YbAuCd (Pnma): theory against experiment

Volume
- calculated, r²SCAN: 22.85 Å³/atom
- measured: 23.12 Å³/atom (diffraction)